Computed values

Ge$_{5}$Sn$_{7}$ (space group P3m1) | GFN1-xTB (tight binding) (remark: without LO-TO splitting) | top optical phonon: 238 cm-1
NiPt$_{2}$Ru (space group P4/mmm) | PET-OMat-S (machine-learned potential) (remark: without LO-TO splitting) | top optical phonon: 195 cm-1
Au3Cu3In2Sn (space group P3m1) | SevenNet-0 (machine-learned potential) (remark: doubtful: it relaxed to a cell whose proportions differ from the given one's by over 8%; without LO-TO splitting) | top optical phonon: 193 cm-1
InP (indium phosphide), -1% (001) biaxial strain | DFT-PBE (remark: without LO-TO splitting) | top optical phonon: 288 cm-1; vs experiment: unstrained InP (zinc blende, F-43m): highest zone-centre phonon = 302 cm⁻¹ (confocal micro-Raman)
Ba$_{2}$InTaO$_{6}$ (barium indium tantalate) (space group P4/mmm) | PET-OMAD-S (machine-learned potential) (remark: without LO-TO splitting) | top optical phonon: 740 cm-1
TiN (titanium nitride), +1.5% (001) biaxial strain, out-of-plane dimension fixed | r²SCAN+rVV10 (remark: without LO-TO splitting) | top optical phonon: 527 cm-1
LaNbO$_{4}$ (lanthanum niobate) (space group P$\bar{4}$m2) | DFT-PBEsol (remark: without LO-TO splitting) | top optical phonon: 633 cm-1; vs experiment: LaNbO4 (C2/c): highest zone-centre phonon = 803 cm⁻¹ (at room temperature, by Raman spectroscopy, on a polycrystal)
CdLaLi$_{2}$ (space group Fm$\bar{3}$m) | DFT-PBE (remark: without LO-TO splitting) | top optical phonon: 279 cm-1
NbSe$_{2}$ (niobium diselenide), 2D form | GFN1-xTB (tight binding) (remark: without LO-TO splitting) | top optical phonon: 267 cm-1
BrHg$_{2}$I (space group I4mm), +1% (110) biaxial strain | DFT-PBEsol (remark: without LO-TO splitting) | top optical phonon: 190 cm-1
Rh$_{3}$Ti (space group Pm$\bar{3}$m) | RPBE (remark: without LO-TO splitting) | top optical phonon: 203 cm-1
hcp Re (space group P63/mmc) | DFT-PBE (remark: without LO-TO splitting) | top optical phonon: 112 cm-1
CsCl-type ruthenium aluminide | SevenNet-0 (machine-learned potential) (remark: without LO-TO splitting) | top optical phonon: 196 cm-1
Al6N5Sb (space group Cm) | PET-OMat-S (machine-learned potential) (remark: without LO-TO splitting) | top optical phonon: 723 cm-1
Al2NP (space group P3m1) | rev-vdW-DF2 (remark: without LO-TO splitting) | top optical phonon: 638 cm-1
HfS$_{2}$Se$_{2}$Ti (space group C2) | DFT-PBEsol (remark: without LO-TO splitting) | top optical phonon: 407 cm-1
Cd₃SSeTe (space group P3m1) | DFT (r2SCAN) (remark: without LO-TO splitting) | top optical phonon: 268 cm-1
hcp rhodium, at 1.5 GPa | MEAM (force field) (remark: without LO-TO splitting) | top optical phonon: 323 cm-1
NbO$_{8}$Sc$_{2}$Ta (space group Immm) | MACE-MPA-0 (machine-learned potential) (remark: without LO-TO splitting) | top optical phonon: 763 cm-1
N$_{8}$Sn$_{3}$Zr$_{3}$ (space group R3) | PET-OMAD-S (machine-learned potential) (remark: without LO-TO splitting) | top optical phonon: 747 cm-1
theta-TaN (space group P-6m2) | DFT-PBEsol (remark: without LO-TO splitting) | top optical phonon: 554 cm-1
rock-salt niobium carbide (space group Fm$\bar{3}$m), at 4.5 GPa | PET-MAD-S 1.6 (machine-learned potential) (remark: without LO-TO splitting) | top optical phonon: 429 cm-1; vs experiment: NbC (Fm-3m) at ambient pressure: zone-centre TO phonon = 17 THz (zone-centre optical mode, TO and LO not distinguished)
Hg$_{2}$SSe (space group P3m1) | DFT-PBE (remark: without LO-TO splitting) | top optical phonon: 226 cm-1
BiAsO$_{4}$ (bismuth arsenate) (space group I$\bar{4}$) | DFT-PBEsol (remark: without LO-TO splitting) | top optical phonon: 814 cm-1
LiPd2Cu (space group Fm-3m) | PET-OMAD-S (machine-learned potential) (remark: without LO-TO splitting) | top optical phonon: 389 cm-1
Cd$_{2}$Co$_{3}$MgO$_{6}$ (space group P3m1) | MACE-MPA-0 (machine-learned potential) (remark: without LO-TO splitting) | top optical phonon: 541 cm-1
orthorhombic lead fluoride, +1% (010) biaxial strain | DFT-PBEsol (remark: without LO-TO splitting) | top optical phonon: 348 cm-1; vs experiment: unstrained PbF2 (Fm-3m): highest zone-centre phonon = 257 cm⁻¹ (300 K, Raman scattering)
Ga$_{6}$N$_{5}$P (space group Cm) | GFN1-xTB (tight binding) (remark: without LO-TO splitting) | top optical phonon: 486 cm-1
HfO$_{2}$SSn (space group P4/mmm) | SevenNet-0 (machine-learned potential) (remark: without LO-TO splitting) | top optical phonon: 466 cm-1
Cl$_{4}$F$_{2}$Li$_{3}$Sc (space group I4/mmm) | PET-MAD-S 1.6 (machine-learned potential) (remark: without LO-TO splitting) | top optical phonon: 849 cm-1
NbCo2Mo (space group P4mm) | PET-OMat-S (machine-learned potential) (remark: without LO-TO splitting) | top optical phonon: 224 cm-1
HfSc3N4 (space group Pm-3m), +3% uniaxial strain along [001], other dimensions held | MACE-MPA-0 (machine-learned potential) (remark: without LO-TO splitting) | top optical phonon: 495 cm-1